Task: estimate the r2SCAN+rVV10 result for Zr2Ti3BSb3 [P63/mcm].
Answer: atomic volume 18.3 A^3/atom

Q: What does r2SCAN+D4 give for PtCOCl2 [I-4m2]?
A: The atomic volume is 23.6 A^3/atom.
As measured, PtCOCl2 (P42/m) has a volume of 22.04 Å³/atom (diffraction).

Task: estimate the PBE result for YScCu4Si4 [P4/mmm].
Answer: atomic volume 15.3 A^3/atom

Q: What does r2SCAN give for FeVO4 [P3121]?
A: The atomic volume is 16.4 A^3/atom.
Measurements on FeVO4 (Cmcm) find a volume of 11.86 Å³/atom (diffraction).

Task: estimate the r2SCAN+rVV10 result for NbNi2Se3 [P2_1/m].
Answer: atomic volume 19.2 A^3/atom

Q: What does rev-vdW-DF2 give for ZrNa2S3 [C2/m]?
A: The atomic volume is 20.8 A^3/atom.

Q: What does r2SCAN give for Pd2Ir13Nb5 [P4/mmm]?
A: The atomic volume is 14.9 A^3/atom.

Task: estimate the r2SCAN result for Pt4Sc3Si4 [Immm].
Answer: atomic volume 16.1 A^3/atom

Task: estimate the r2SCAN result for MgAl2S4 [R3m].
Answer: atomic volume 18.8 A^3/atom
Experimentally, MgAl2S4 (Pnma) has a volume of 19.10 Å³/atom (diffraction).

Q: What does PBE give for cubic ReK2Br6?
A: The atomic volume is 33.4 A^3/atom.
When it is measured, the volume is 31.65 Å³/atom (diffraction).

Task: estimate the r2SCAN+rVV10 result for Th2O9P2 [Cmce].
Answer: atomic volume 16.5 A^3/atom

Q: What does r2SCAN+U give for Fe2CuNa3O6 [C2/m]?
A: The atomic volume is 10.7 A^3/atom.

Q: What does r2SCAN give for AuNa3O [Pm-3m]?
A: The atomic volume is 18.6 A^3/atom.

Task: estimate the r2SCAN result for RuTiP [Pnma].
Answer: atomic volume 13.7 A^3/atom

Task: estimate the r2SCAN+rVV10 result for PtCu2Cl6 [P2_1/c].
Answer: atomic volume 22.4 A^3/atom

Q: What does PBE give for SnTi6Sb [Pm-3]?
A: The atomic volume is 17.9 A^3/atom.

Q: What does r2SCAN+rVV10 give for InBa2TlS4 [Ama2]?
A: The atomic volume is 27.1 A^3/atom.

Q: What does r2SCAN+U give for V7K4SbO20 [Pm]?
A: The atomic volume is 14.7 A^3/atom.

Task: estimate the r2SCAN result for SrI2 [Pnma].
Answer: atomic volume 43.9 A^3/atom
In the lab, it shows a volume of 42.38 Å³/atom (diffraction).

Task: estimate the PBE result for SnPb2F6 [Imm2].
Answer: atomic volume 18.0 A^3/atom

Task: estimate the r2SCAN result for CuCaSr [P2_1/m].
Answer: atomic volume 33.8 A^3/atom

Q: What does r2SCAN+rVV10 give for α-Bi2O3 [P2_1/c]?
A: The atomic volume is 16.3 A^3/atom.
In experiments on it, the volume is 16.47 Å³/atom (diffraction).

Q: What does r2SCAN give for NdLiSeS [R3m]?
A: The atomic volume is 23.6 A^3/atom.

Q: What does r2SCAN give for Nd2O3 [P4/mbm]?
A: The atomic volume is 14.4 A^3/atom.
Experiment gives Nd2O3 (P321) a volume of 15.35 Å³/atom (diffraction).

Q: What does r2SCAN give for LiOsWO6 [Cmmm]?
A: The atomic volume is 10.9 A^3/atom.

Task: estimate the r2SCAN result for TiCeBa2O6 [Fm-3m].
Answer: atomic volume 14.9 A^3/atom

Task: estimate the r2SCAN+rVV10 result for ScHoS3 [R32].
Answer: atomic volume 22.8 A^3/atom

Task: estimate the r2SCAN+U+rVV10 result for MnKCl4 [P-1].
Answer: atomic volume 25.6 A^3/atom

Q: What does r2SCAN give for Be3Co [Pmmn]?
A: The atomic volume is 8.2 A^3/atom.

Task: estimate the PBE result for MnH3BO4 [P2_1].
Answer: atomic volume 10.4 A^3/atom

Q: What does r2SCAN give for SnTi6BAs [P-6] (NM calculation)?
A: The atomic volume is 15.7 A^3/atom.

Q: What does PBE give for LaGe2 [P-3m1]?
A: The atomic volume is 24.4 A^3/atom.